- LuTe (No. 129): optB88-vdW average volume per atom 28 Å³/atom; vs measured: LuTe (Fm-3m): volume 26.48 Å³/atom (diffraction)
- HfNb₃Se₆ (No. 148): LAK average volume per atom 26 Å³/atom
- cubic CaSiO3 perovskite (Pm-3m): DSH computed minimum vertical band gap 8.368 eV
- HfAl₂Mn₃ (No. 123), shear strain of +3.6% between the [100] and [001] directions: PBEsol D(E) averaged from about 0.2 eV below to about 0.2 eV above EF 0.867 states/eV per atom, spin polarization near the Fermi level -71.21 %, maximum local spin moment 2.001 Bohr magnetons, E(ε) − E(0) 4.955 meV atom⁻¹, shearing stress 3.206 GPa
- MgZrCuZn (No. 216): SCAN (remark: doubtful: it includes the strain energy of another functional's geometry) E_f -0.3 eV atom⁻¹
- Na₂AcYS₄ (No. 10), under 1.5 GPa: M06-SX computed minimum vertical band gap 3.661 eV
- Sn5S2Se2Te (R3m): HSE03 computed band gap 0.3 eV
- In₅NP₃As (No. 44), under uniaxial strain of -3% in the [100] direction: PBEsol E(ε) − E(0) 6.158 meV atom⁻¹, longitudinal stress in uniaxial tension (+) or compression (−) -2.802 GPa
- Zn₂Ga₃ScO₈ (No. 166), with the lattice vectors of Zn₂Ga₃AlO₈: r2SCAN mean nearest-neighbor separation 1.946 Å, avg. NN distance at the Sc site (6 neighbors) 2.046 Å
- Sc3As2S (P-3m1): PBEsol elastic stiffness constant C33 158.9 GPa, elastic stiffness constant C44 81.26 GPa, unscreened plasma energy averaged over polarisation directions 4.210 eV, in-plane Drude plasma frequency 4.354 eV, bare c-axis plasma frequency ωp,c 3.906 eV, directionally averaged resistivity–mean free path product 18.71 10⁻¹⁶ Ω m²
- InGa₂Al₃Sb₆ (No. 156): PBEsol lowest optical-branch frequency at the BZ center (negative for an imaginary mode) 27.04 cm-1
- Y₄C₂SbP (No. 187): r²SCAN+rVV10 average volume per atom 21 Å³/atom
- GaAl₄BAs₆ (No. 8), with the lattice vectors of GaAl₄BP₆: LDA computed minimum vertical band gap 0.752 eV
- Ti₂CoAl₈ (No. 123), with the lattice vectors of Zr₂CoAl₈: OFR2 D(E) averaged from about 0.4 eV below to about 0.4 eV above EF 0.487 states/eV per atom
- Ag2UO4 (I4/mmm): HSE06 computed band gap 2.6 eV
- InTaF₆ (No. 166): LDA E_f -3.1 eV atom⁻¹
- LiCdInSe₃ (No. 8), +2.4% (001) biaxial strain, out-of-plane dimension fixed: r2SCAN E(ε) − E(0) 8.141 meV atom⁻¹, direction-averaged in-plane stress σip (positive for tension) 1.899 GPa
- ZrPtSn (F-43m): WC average volume per atom 21 Å³/atom
- RbNaAuSb (No. 40): PBEsol lowest optical-branch frequency at the BZ center (negative for an imaginary mode) 32.74 cm-1
- W₃ZrTi₂N₆ (No. 123): r2SCAN E_f -0.9 eV atom⁻¹
- TiAu5 (P-62m): HISS (remark: doubtful: the average over energy may be far from the value at the Fermi level itself, and can even change the other way) D(E) averaged from about 0.2 eV below to about 0.2 eV above EF 0.500 states/eV per atom
- Ba₂AlNbO₆ (No. 225): r2SCAN (remark: doubtful) electron effective mass m* 1.07 mₑ
- TaVMoS₆ (No. 156): r²SCAN+D3(BJ) (remark: doubtful) bulk modulus K 55 GPa
- Ba₂ZnO₃ (No. 71): r²SCAN+D3(BJ) lowest optical-branch frequency at the BZ center (negative for an imaginary mode) -206.1 cm-1, one-third of the trace of the high-frequency dielectric tensor 4.513, long-wavelength index of refraction (isotropic average) 2.124
- Mo₂IrSi₃ (No. 123), under biaxial strain of +2% in the (110) plane: PET-OMat-S (machine-learned potential) (remark: without LO-TO splitting) top zone-centre optical mode 327 cm-1
- SrAgLaIn (No. 99): optB88-vdW average volume per atom 30 Å³/atom
- Hf₂Mo₂C₃N (No. 47): HSE06 computed band gap 0.0 eV
- Ta₅Pt (No. 65): r2SCAN lowest optical-branch frequency at the BZ center (negative for an imaginary mode) 82.16 cm-1
- PdNi₂Sn₄ (No. 166), under 16 GPa: HSE12 average volume per atom 17 Å³/atom
- AuCu₄ (No. 87): HISS average volume per atom 13 Å³/atom
- SnPbTi₂O₆ (No. 107): MN15-L computed band gap 1.5 eV
- AlInV₂O₈ (No. 12): r2SCAN VRH shear modulus G 58.70 GPa, Hill-averaged Young's modulus 148.4 GPa, highest Gamma-point phonon wavenumber of the calculated cell 984.2 cm-1, energy of mixing ΔE_mix (reference states: InVO₄ and AlVO₄, both in space group Cmcm) -4.434 meV atom⁻¹, Poisson's ratio (Voigt–Reuss–Hill average) 0.264, longitudinal acoustic velocity (polycrystalline average) 6.569 km s⁻¹